## Nb4Ga3 (#191), +0.5% [1-100] uniaxial strain
r²SCAN results
atomic volume: 16.4 Å^3/atom

## Pd3Al (#225)
HSE06 results
density of states N(E) averaged over approximately EF ± 0.2 eV: 0.273 states/eV per atom
average band velocity magnitude at EF: 8.592 10⁵ m/s

## Pd3Te8 (#148), +2.4% [0001] uniaxial strain
mTASK results
density of states N(E) averaged over approximately EF ± 0.4 eV: 0.469 states/eV per atom

## Cu2ZnHfS4 (#31)
r²SCAN results
formation energy per atom: -0.96 eV per atom

## CdGa2O4 (#160)
r²SCAN results
bulk modulus B0: 177 GPa

## TiNBr (#166), (0001)-plane biaxial strain: +0.75%
r2SCAN+D3(BJ) results
lattice constant a: 3.457 Å
lattice constant c: 28.22 Å
mass per unit volume: 4.836 g/cm³
average nearest-neighbor distance ⟨dNN⟩: 2.245 Å
shortest bond length from Br to its first coordination sphere: 2.753 Å
largest Br–ligand distance in the first coordination shell: 3.022 Å

## RbMgCrCl6 (P312), spins ferromagnetic
r²SCAN results
lattice constant a: 6.294 Å
lattice constant c: 7.384 Å
mass per unit volume: 2.455 g/cm³
average nearest-neighbor distance ⟨dNN⟩: 2.476 Å

## ordered Ge0.5Si3.5C (#8)
r2SCAN-L results
remark: doubtful: it includes the strain energy of another functional's geometry
formation energy per atom: 0.23 eV per atom

## SrCo2Ga5 (Immm)
TASK results
density of states N(E) averaged over approximately EF ± 0.2 eV: 0.522 states/eV per atom

## Mn2CuF6 (#136)
r²SCAN results
highest spin moment of any atom: 4.560 μ_B

## chalcopyrite CuBS2, (100) plane strained biaxially by +1.6%, remaining dimensions unchanged
PBEsol results
me*: 0.45 mₑ

## Cr7Pt (#139)
MACE-MPA-0 (machine-learned potential) results
wavenumber of the lowest-lying optical phonon at the Brillouin zone centre (negative if imaginary): 114.9 cm-1

## La2NiPtGa4Al8 (#139)
r²SCAN results
formation energy per atom: -0.70 eV per atom

## C2H4N4 (#14)
r2SCAN+D3(BJ) results
atomic volume: 10.2 Å^3/atom
expt.: volume = 10.23 Å³/atom (200 K, diffraction)

## KBaAgHfS4 (#112)
LDA results
remark: doubtful: it includes the strain energy of another functional's geometry
formation energy per atom: -1.34 eV per atom

## ZrTeFI (#1)
LDA results
me*: 0.49 mₑ

## ordered RbMg0.5Hg0.5F3 (#225)
PBEsol results
atomic volume: 15.7 Å^3/atom

## Mg4Pd6SnPb (#12)
HISS results
computed band gap: 0.00 eV

## Zr2TiPt4Si4 (#71)
LDA results
density of states N(E) averaged over approximately EF ± 0.4 eV: 0.414 states/eV per atom

## FeAu7 (I4/mmm)
HSE06 results
net magnetic moment μ: 0.00 μB per atom

## Hf3Pd2Al3 (#189), in the Hf3Pd2In3 lattice
TM results
density of states N(E) averaged over approximately EF ± 0.2 eV: 0.631 states/eV per atom

## Co5Pt2 (#12)
PBEsol results
formation energy per atom: -0.04 eV per atom

## Rb2ScSbTe4 (P2/m)
LDA results
formation energy per atom: -0.90 eV per atom

## Rh6PtCu (#12), in the Rh6NiCu lattice
r2SCAN+rVV10 results
computed band gap: 0.00 eV

## MgPd5Zn2 (#139)
LDA results
density of states N(E) averaged over approximately EF ± 0.2 eV: 0.190 states/eV per atom

## HfZrSe4 (P2/m), on the lattice of ZrTiSe4
r2SCAN+rVV10 results
average nearest-neighbor distance ⟨dNN⟩: 2.650 Å
average Hf-site bond length (6 nearest neighbors): 2.647 Å

## Nb2AlN (#194), (10-10) plane strained biaxially by +2.4%, remaining dimensions unchanged
PBEsol results
density of states N(E) averaged over approximately EF ± 0.2 eV: 0.327 states/eV per atom
energy difference ΔE with respect to the unstrained lattice: 21.95 meV per atom
avg. in-plane stress (+ = tension): 10.23 GPa

## NiSn4 (#152)
rev-vdW-DF2 results
density of states N(E) averaged over approximately EF ± 0.4 eV: 0.452 states/eV per atom

## Mn3PdNi4 (I4/mmm)
SevenNet-0 (machine-learned potential) results
remark: doubtful: it relaxed to a cell whose proportions differ from the given one's by over 8%
bulk modulus B0: 148 GPa

## Ta2W3Mo2 (#166)
LDA results
atomic volume: 15.8 Å^3/atom

## BaCaAg2As2 (P-3m1)
PBEsol results
remark: without LO-TO splitting
highest optical phonon frequency at Γ: 197 cm-1

## CrHfCN (#119)
HSE06 results
net magnetic moment μ: 0.70 μB per atom